Compound, Symmetry, System, Theory, Remark, Result, measured
strontium manganese tin oxide (Sr2MnSnO6), "I4/m, No. 87", "(001) biaxial strain, ε = -1.2%", r²SCAN+rVV10, -, "largest local magnetic moment (spin contribution) 2.595 μB; strain energy 3.624 meV per atom; average in-plane normal stress (+ tensile, − compressive) -4.107 GPa", -
LiOsF6, P312, -, HSE, doubtful: two programs disagree under PBEsol, largest local magnetic moment (spin contribution) 1.727 μB, -
CuC4N2H4Cl2, C2/m, -, PBEsol+SOC, -, largest local magnetic moment (spin contribution) 0.511 μB; maximum on-site orbital magnetic moment (absolute value) 0.019 μB, -
ZrVS3Se, "P3m1, No. 156", -, HSE, -, largest local magnetic moment (spin contribution) 1.255 μB, -
Ba2IrNiO6, Fm-3m, +2% biaxial strain in the (001) plane, r²SCAN, -, largest local magnetic moment (spin contribution) 1.755 μB, -
karelianite (V2O3), -, "(11-20) biaxial strain, ε = -1%", HSE, doubtful: it relaxed to a cell whose proportions differ from the given one's by over 8%, "largest local magnetic moment (spin contribution) 1.665 μB; strain energy 2.199 meV per atom; average in-plane normal stress (+ tensile, − compressive) -3.528 GPa", unstrained V2O3 (R-3c): ordered moment 1.2 μB (for V)
FeAsO4, I41md, -, HSE, "doubtful: the run may have ended in a false, metastable or unconverged electronic or spin state", largest local magnetic moment (spin contribution) 0.916 μB, "FeAsO4 (P21/c): ordered moment 4.01 μB (for Fe, 4.2 K, time-of-flight neutron powder diffraction)"
europium magnesium copper phosphide (Eu3Mg2Cu2P4), "P-3m1, No. 164", constrained to the Ba3Mg2Cu2P4 lattice, HSE, -, largest local magnetic moment (spin contribution) 6.986 μB, -
manganese platinum oxide (MnPtO3), "R-3, No. 148", -, TASK, -, largest local magnetic moment (spin contribution) 4.527 μB, -
zircon-type GdVO4, -, -, LDA+U, -, largest local magnetic moment (spin contribution) 6.859 μB, -
CuSiSO2, Pmc21, at 1 GPa, PBEsol+D3, "doubtful: the run may have ended in a false, metastable or unconverged electronic or spin state", largest local magnetic moment (spin contribution) 0.000 μB, -
iron tantalum oxide (FeTaO4), "I-4m2, No. 119", "-3.6% biaxial strain in (001), no Poisson relaxation", r²SCAN, doubtful: the result may have an error that comes from the set-up or the analysis, largest local magnetic moment (spin contribution) 3.851 μB, "unstrained FeTaO4 (P42/mnm): ordered moment 2.96 μB (for Fe, 77 K)"
Na2MnSnS4, I-4, +3% biaxial strain in the (001) plane, PBE0, -, largest local magnetic moment (spin contribution) 4.470 μB, -
sodium ruthenium fluoride (NaRuF6), "R-3, No. 148", "(0001) biaxial strain, ε = -1%", GGA-PBEsol, doubtful: it relaxed to a cell whose proportions differ from the given one's by over 8%, "largest local magnetic moment (spin contribution) 1.723 μB; strain energy 0.064 meV per atom; average in-plane normal stress (+ tensile, − compressive) -0.054 GPa", -
MgMn2Se2Te, "Imm2, No. 44", -, GGA-PBEsol, not the ground state, largest local magnetic moment (spin contribution) 4.341 μB, -
2H-VTe2, "P6_3/mmc, No. 194", -, MS0, -, largest local magnetic moment (spin contribution) 1.166 μB, -